First-principles data

Within DFT-PBEsol, Li2AgBiI6 (R3) is found to have a lowest optical phonon frequency at Γ (imaginary shown as negative) of 17.81 1/cm, an average high-frequency dielectric constant of 5.857, a polarization-averaged long-wavelength refractive index of 2.420 and a birefringence (ne − no) of -0.169. Within DFT-PBEsol, CoPt2Fe2 (I4mm) is found to have a net magnetization of 1.62 Bohr magnetons per atom. In experiments on Cs2Ag2TiS4 (P42/mcm), the volume is 27.35 Å³/atom (153 K, diffraction). Cs2Ag2TiS4 (C222) was studied in DFT-r2SCAN, where its cell volume per atom equals 28.3 A^3/atom. Rb2SeBr4 (I4/mmm) was studied in SG4, where its formation energy equals -1.14 eV per atom. Within MACE-MPA-0 (machine-learned potential), Sr2ThCu2S5 (C2/m) is found to have a cell volume per atom of 22.8 A^3/atom. Within HSE06+D3(BJ), GeBiTe2Se (C2) is found to have a cell volume per atom of 29.9 A^3/atom. Within MGGAC, Rb3GaP2O8 (C2/m) is found to have an effective mass of electrons of 0.52 m0. SrPbAlNbO6 (F-43m) was studied in OFR2, where its formation energy equals -2.70 eV per atom. D022 VPd3 (I4/mmm) was studied in AM05+SOC, where its net magnetization equals 0.10 Bohr magnetons per atom. Within DFT-r2SCAN, MoN2 (P63/mmc) is found to have a computed band gap of 1.24 eV. Within DFT-HSE06, In6AsP2Sb3 (C2/m) is found to have a computed band gap of 0.00 eV. Au3Sn6BiSb2 (C2/m) (+1.5% uniaxial strain along [001]) was studied in DFT-r2SCAN, where its cell volume per atom equals 26.2 A^3/atom. CdPbPAs (I212121) was studied in DFT (LDA), where its formation energy equals 0.10 eV per atom. Within RPA@r²SCAN, ordered Al0.25In0.75 (P63/mmc) (remark: doubtful: it includes the strain energy of another functional's geometry) is found to have a formation energy of 0.13 eV per atom. In the lab, NaNO3 (R-3c) shows a volume of 12.28 Å³/atom (diffraction). Within DFT (LDA), NaNO3 (R32) is found to have a cell volume per atom of 11.7 A^3/atom. Cd4HgS4Te (Imm2) was studied in DFT-r2SCAN, where its formation energy equals -0.63 eV per atom.